Computed values

GeSiCSn [Pmm2] by PET-OMat-S (machine-learned potential) => E_form 0.42 eV per atom
SrMgHfTiO6 [Pmm2] by r2SCANh => theoretical band gap 3.99 eV
ordered AlAs0.25Sb0.75 [P-43m] by PBE => bulk modulus 52 GPa
Rb5PH2 [P4/mmm] by PET-OMat-S+D3(BJ) (machine-learned potential) => minimum optical phonon frequency ω_min at the Γ point (imaginary modes negative) 28.82 cm⁻¹
Ag2Se [I4/mmm], +1% biaxial strain in the (001) plane by PBE => average volume per atom 22.3 Å³/atom [measured: unstrained Ag2Se (P212121): volume 19.86 Å³/atom (290 K, diffraction)]
yttrium tantalate (YTaO4) [P-4m2], at 9 GPa by MACE-MPA-0 (machine-learned potential) => average volume per atom 11.1 Å³/atom [measured: YTaO4 (P2/c) at ambient pressure: volume 12.25 Å³/atom (diffraction)]
Ga3V3N8 [P-6], +2% biaxial strain in the (0001) plane, other dimensions held by PBEsol => mean nearest-neighbour distance 1.807 angstrom, shortest Ga–X distance (X in the first shell) 1.858 angstrom, d_max from Ga to its first coordination shell 2.029 angstrom
TiPtSi2 [Pm], +1% uniaxial strain along [100] by PBEsol => a-axis lattice constant 5.648 angstrom, lattice constant b 3.342 angstrom, c lattice constant 12.87 angstrom, volumetric mass density 8.179 g/cc, mean nearest-neighbour distance 2.492 angstrom, shortest Ti–X distance (X in the first shell) 2.523 angstrom
WSSe, freestanding sheet by WC => conduction-band effective mass 0.30 m0
GaAlSbAs [R3m] by MACE-MPA-0 (machine-learned potential) => E_form -0.28 eV per atom
zirconium dioxide (ZrO2) [P4_2/nmc], at 5 GPa by PBEsol => theoretical band gap 4.01 eV [measured: ZrO2 (tetragonal, P42/nmc) at ambient pressure: band gap 5.8 eV]
MgZnO2 [P3m1], +1.6% biaxial strain in the (0001) plane, other dimensions held by PBE => theoretical direct gap E_g,dir 1.518 eV [measured: MgZnO2 (alloy, P63mc): band gap 4.5 eV (film)]
PbGeSeS3 [P1], on the lattice of SnGeSeS3 by HSE06@PBE => theoretical direct gap E_g,dir 1.443 eV
bismuth bromide (BiBr3) [P6_322] by r2SCAN+D3(BJ) => average volume per atom 33.6 Å³/atom [measured: BiBr3 (C2/m): volume 36.37 Å³/atom (diffraction)]
Fe2RuPb [Fm-3m], on the lattice of Fe2RuGa by PBEsol => mean nearest-neighbour distance 2.523 angstrom, average distance from the Pb site to its 8 nearest neighbors 2.523 angstrom
CuPt-ordered GaAlAs2 [R3m], +1.5% uniaxial strain along [0001], other dimensions held by r2SCAN => conduction-band effective mass 0.08 m0